Calculated properties

| Compound | Symmetry | Case | Functional | Remark | Result | measured |
|---|---|---|---|---|---|---|
| tetragonal Sr2AlNbO6 | P4/mmm | - | r2SCAN | doubtful: the cell's symmetry or starting geometry may have kept it from a lower structure | calculated smallest direct gap 1.436 eV | - |
| monoclinic ordered In0.5Al0.25Ga0.25Se | C2 | on the lattice of In2AlGaS4 | sX-LDA | - | calculated smallest direct gap 1.299 eV | - |
| monoclinic Rb4HCl2Br | P2/m | +1% uniaxial strain along [100] | B1WC | - | calculated smallest direct gap 4.834 eV | - |
| monoclinic SrInS2Cl | C2/m | on the lattice of SrBiS2Cl | HSE06 | - | calculated smallest direct gap 2.325 eV | - |
| AgCNSe | Pnnm | - | PBEsol | - | calculated smallest direct gap 1.773 eV | - |
| ZrGeO4 | Cmmm | +3% biaxial strain in the (001) plane, other dimensions held | r2SCAN | - | calculated smallest direct gap 1.793 eV | - |
| rhombohedral Cu3NbSe3Te | R3m | - | PBEsol | - | calculated smallest direct gap 1.629 eV | - |
| tetragonal ordered In0.5Al0.5P | P-4m2 | +1.5% biaxial strain in the (110) plane | LDA | - | calculated smallest direct gap 1.547 eV | In0.5Al0.5P (alloy, F-43m): smallest direct gap = 2.69 eV (film, 5 K) |
| rhombohedral ordered Ga0.5Al0.5N | R3m | - | RS-DDH+SOC | - | calculated smallest direct gap 4.260 eV | - |
| rhombohedral Mg2GaBiO6 | R3 | -1.5% biaxial strain in the (10-10) plane | GW (G0W0@HSE06) | - | calculated smallest direct gap 3.698 eV | - |
| rhombohedral Ca2AgO6I | R3 | - | HSE06 | - | calculated smallest direct gap 2.978 eV | - |
| tetragonal MgAl2Te4 | P4/nbm | - | r2SCAN | - | calculated smallest direct gap 0.551 eV | - |
| CdMg2S3 | I-4m2 | - | PBEsol | - | calculated smallest direct gap 2.362 eV | - |
| monoclinic ordered Sr0.2Ca0.8O | C2/m | +1.6% biaxial strain in the (001) plane, other dimensions held | PBEsol+D3(BJ) | - | calculated smallest direct gap 3.737 eV | - |
| InAlPSb | Pmm2 | - | PBEsol+D3(BJ)+SOC | doubtful: the gap is so narrow that the bands may be crossed or inverted | calculated smallest direct gap 0.144 eV | - |
| cubic TiMnRhGe | F-43m | +1.6% biaxial strain in the (001) plane, other dimensions held | HSE06 | - | calculated smallest direct gap 1.423 eV; energy relative to the unstrained structure 10.67 meV/atom; average in-plane stress (σ_xx + σ_yy)/2 (tensile > 0) 7.891 GPa | - |